First-principles data

According to B3LYP+D3(BJ), GaO3Sc (R32) (+2.4% biaxial strain in the (0001) plane, other dimensions held) has a calculated smallest direct gap of 5.191 eV. At the revPBE level, ordered Cs0.5Rb0.5Ga3 (Cm) (remark: doubtful) shows a mean electron effective mass of 0.80 electron masses. At the GFN1-xTB (tight binding) level, 4H-Ge (started as P63/mmc) shows a bulk modulus of 70 GPa. In the lab, Ge (4-coordinated, Fd-3m) shows a bulk modulus of 75 GPa. At the DFT (LDA) level, ordered Cd0.5Zn0.5S0.5Se0.5 (P3m1) shows a calculated smallest direct gap of 0.489 eV. As measured, Cd0.5Zn0.5S0.5Se0.5 (wurtzite, P63mc) has a band gap of 2.45 eV (film, 300 K, optical transmission).